At the HSE level, BiGaO4 (P2/c) shows a volume of 11 Å³/atom.

According to r²SCAN, Fe3MnNb2 (P63/mmc) has a volume of 14 Å³/atom.

At the r²SCAN level, MgCd2Te3 (Cc) shows a volume of 35 Å³/atom.

At the r²SCAN level, Magnéli phase V5O9 (P-1) shows a volume of 10 Å³/atom. Experimentally, it has a volume of 10.00 Å³/atom (diffraction).

At the r²SCAN level, ReMn2B (Cmcm) shows a volume of 11 Å³/atom.

At the r²SCAN level, K2NaOBr (P4/mmm) shows a volume of 25 Å³/atom.

According to r²SCAN, CsLi2O3H3 (Cmcm) has a volume of 12 Å³/atom.

At the r²SCAN level, TaYbO4 (P2/c) shows a volume of 12 Å³/atom. Measurements on it find a volume of 11.96 Å³/atom (diffraction).

According to r²SCAN, KYC2O6 (C2/c) has a volume of 13 Å³/atom.

At the r²SCAN level, ThB2C (R-3m) shows a volume of 12 Å³/atom.

According to r2SCAN+rVV10, CaAuSb (P63/mmc) has a volume of 25 Å³/atom. As measured, it has a volume of 23.85 Å³/atom (diffraction).

At the r2SCAN+rVV10 level, Sn5Se6 (C2/m) (no spin) shows a volume of 30 Å³/atom.

At the r²SCAN level, AlFe5Mn2 (I4/mmm) shows a volume of 12 Å³/atom.

At the r2SCAN+rVV10 level, Cs3NbCl8 (P63mc) shows a volume of 32 Å³/atom.

At the r²SCAN level, Li6MgNi7O16 (P-1) shows a volume of 9 Å³/atom.

According to r²SCAN, Sr3SbBO3 (P63/mmc) has a volume of 21 Å³/atom.